DFT results

Formula; Space group; Case; Method; Volume per atom [Å^3/atom]; lab value
InAu5; Pmm2, orthorhombic; -; LDA; 17.5; -
AlLuGeO5; Amm2, orthorhombic; under 6 GPa; PBEsol; 11.5; -
SnGe; P2, monoclinic; -; GFN1-xTB (tight binding); 20.1; -
NiCoFe2; P4mm, tetragonal; +1.5% strain applied along the [100] axis; PBEsol; 10.8; -
TiPBr; P3m1, trigonal; -0.5% biaxial strain parallel to (0001); PBE+D3(BJ); 20.6; -
ZrFeC4; I4/mmm; -; PBE; 9.0; -
ilmenite-type MgSnO3; R-3; -; rigid-ion Morse (force field); 11.5; -
MoW; R-3m, rhombohedral; -; PBE; 16.4; -
FeWSn2; P21; +0.8% biaxial strain in the (010) plane; PBEsol; 17.8; -
Ti2CN; Cmmm, orthorhombic; -; PET-OMat-S (machine-learned potential); 9.9; -
Co3Ta7B8; P6/mmm, hexagonal; -; PBE; 10.8; -
LiMoC2; R-3m; -; r2SCAN; 10.6; -
HgF; P6_3mc, hexagonal; -; r²SCAN+D3(BJ); 17.1; HgF (I4/mmm): volume = 18.25 Å³/atom (diffraction)
NiPtSi2; P2_1, monoclinic; +2% biaxial strain parallel to (001); PBEsol; 13.6; -
Al3Ga2As5; R3m, rhombohedral; -; GFN1-xTB (tight binding); 22.6; -
ZnCdSSe; P3m1, trigonal; -; LDA; 22.5; -
ZrTaSe2; P-6m2, hexagonal; -; SevenNet-0 (machine-learned potential); 22.7; -
NaHSeO4; P2_1/c, monoclinic; +1.2% strain applied along the [001] axis; SevenNet-0+D3(BJ) (machine-learned potential); 13.1; unstrained NaHSeO4 (P21/c): volume = 13.01 Å³/atom (diffraction)
MgCdSSe; P3m1, trigonal; +1% biaxial strain parallel to (11-20); PBE; 26.6; -
monoclinic LiVO3; C2/c; -; PET-MAD-S 1.6 (machine-learned potential); 11.6; -
Y2GeSnO7; Cm, monoclinic; -1.5% biaxial strain parallel to (010); PET-OMat-S (machine-learned potential); 15.1; -
MgSO; R3m, rhombohedral; +1.6% biaxial strain parallel to (0001); PBEsol; 14.8; -
Pt3PdSi4; Pm; +2% uniaxial strain along [100]; PBE; 15.4; -
ZrS2; P2_1/c, monoclinic; -; PET-MAD-S 1.6 (machine-learned potential); 20.9; -